Simulation summary

Within r2SCAN+rVV10, WMo2S5 in Cm is found to have a formation energy of -0.7 eV per atom.
MnFeCoSi in P42/mmc was studied in r2SCAN, where its magnetic moment equals 1.0 μB per atom. In experiments on MnFeCoSi (quaternary Heusler, Y-type (LiMgPdSn), F-43m), the saturation moment per atom is 0.925 μB.
Within PBE, Ta2Ni2BP in Pmc21 is found to have a density of 11.96 g/cm³, an energy above competing phases of 27 meV/atom, a cohesive energy of 6.60 eV/atom and a states at Fermi level of 0.59 per eV per atom.
Ca2(CN2)Te in P2/m was studied in r2SCAN, where its electronic permittivity by r2SCAN equals 4.47.
Within G0W0@r2SCAN (with r2SCAN's spin-orbit coupling added), K2SnF6 in P-3m1 is found to have a calculated least direct gap by G0W0 with spin-orbit coupling of 10.41 eV and a calculated excess of the least direct gap over the band gap by G0W0 with spin-orbit coupling of 0.00 eV.
Within HSE06, NaSbSe2 in Cc is found to have a calculated least direct gap of 1.46 eV. In the lab, NaSbSe2 (Fm-3m) shows a band gap of 1.3 eV (298 K, approximate).
Co2GaAl4 in Cmcm was studied in r2SCAN, where its density equals 5.19 g/cm³, its energy above competing phases equals 8 meV/atom, its cohesive energy equals 4.18 eV/atom and its states at Fermi level equals 0.12 per eV per atom.
MnRuBr5 in Cm was studied in r2SCAN, where its largest atomic moment equals 4.37 μB, its magnetisation equals 0.00 T and its lead of parallel spins over the best other order equals -4 meV per magnetic atom.